First-principles data

Compound	Symmetry	System	Method	Remark	Result	lab value
diamond cubic elemental silicon	Fd-3m	-	PBEsol, Reuss's bound at 300 K, on the crystal relaxed again in that	-	bulk modulus 92 GPa	bulk modulus = 98.8 GPa (isothermal)
NdGaO3 (neodymium gallium oxide)	Pnma	-	PBE	the highest polar mode's	ω_TO(Γ) 546 cm^-1	-
B11 TiAg	P4/nmm	-	PBEsol	-	E_f -0.08 eV/atom	formation enthalpy = -3.199 kJ/mol (powder, direct synthesis calorimetry)
orthorhombic LaFeO3	Pnma	-	r²SCAN+rVV10	-	atomization energy per atom 6.39 eV/atom	-
hexagonal lanthanum sesquioxide	-	-	rVV10	-	E_f -3.63 eV/atom	formation enthalpy = -1790 kJ/mol (A-type hexagonal, 298 K)
Ni2VGa	Fm-3m	-	PBEsol	-	Ni spin magnetic moment m_s 0.00 μ_B; V spin magnetic moment m_s 0.00 μ_B	-
2H-stannic sulfide	-	-	revPBE	it relaxed far from the starting structure; from a calculation that gave no moduli	elastic stiffness c11 77.6 GPa; elastic stiffness c12 18.9 GPa; elastic stiffness c13 0.0 GPa; elastic stiffness c33 0.2 GPa; elastic stiffness c44 0.2 GPa; elastic stiffness c66 29.3 GPa	C33 = 39 GPa (2H (also labelled 1T), trigonal berndtite, single crystal, 295 K, rho*v_L^2 from time-domain Brillouin scattering velocity)
alpha-vanadium hemicarbide	-	-	BLYP	-	a-axis lattice constant 4.571 Å; b-axis lattice constant 5.817 Å; c-axis lattice parameter 5.091 Å	a = 4.57, b = 5.742, c = 5.026 Å (diffraction, on the paper's own axes)
GdRh2Si2	I4/mmm	-	r²SCAN0	-	Debye temperature 483 K	-
α-titanium	-	on the r2SCAN structure	RPA	-	bulk modulus 113 GPa	bulk modulus = 107.3 GPa (hcp, single crystal, 298 K, adiabatic)
KFeO2 (potassium monoferrite)	Pbca	-	RPBE	-	mean atomic volume 16.8 Å^3/atom	volume = 15.55 Å³/atom (diffraction)
LiInS2	Pna21	-	r²SCAN+D4	-	E_f -1.14 eV/atom	-
Ru2MnGe	Fm-3m	-	vdW-DF-cx	-	E_f -0.26 eV/atom	-
Ba4Ag3Ge20	Pm-3n	-	PBE+D3	-	a-axis lattice constant 10.860 Å	a = 10.84 Å (diffraction)
Ba3ThSe7	Imm2	on the r2SCAN+rVV10 structure	r²SCAN0	-	calculated electronic band gap 2.62 eV	-
spinel cadmium iron oxide	-	on the r2SCAN+U structure	CAM-B3LYP	-	calculated electronic band gap 6.52 eV	band gap = 2.3 eV
matlockite-type barium chlorofluoride	-	-	HSEsol	-	elastic stiffness c33 69.3 GPa; elastic stiffness c44 21.6 GPa; elastic stiffness c66 25.3 GPa	C33 = 65.6 GPa (sound velocities), C44 = 20.4 GPa (sound velocities), C66 = 23.8 GPa (sound velocities)
BeTe	F-43m	-	r²SCAN+D3	-	static ε_r 8.1	-
monoclinic CaSi2O5	-	-	revPBE	-	mean atomic volume 10.6 Å^3/atom	volume = 10.00 Å³/atom (diffraction)
AgAsSe2	R-3m	-	PBE+D3	-	mean atomic volume 20.8 Å^3/atom	volume = 22.54 Å³/atom (diffraction)
LBO (LBO)	Pna2_1	-	RPBE	it relaxed far from the starting structure	E_f -2.29 eV/atom	formation enthalpy = -1113.7 kcal/mol for Li2B6O10 (polycrystal, 298 K, solution calorimetry)
pyrite ferrous disulfide	Pa-3	-	AM05	-	calculated electronic band gap 0.23 eV	-
Heusler Ru2TiSn	Fm-3m	-	r²SCAN, corrected for spin-orbit coupling	-	calculated electronic band gap 0.14 eV	-
rock salt rubidium chloride	Fm-3m	on the r2SCAN+rVV10 structure	PBE0	-	calculated electronic band gap 7.09 eV	band gap = 8.2 eV (NaCl type)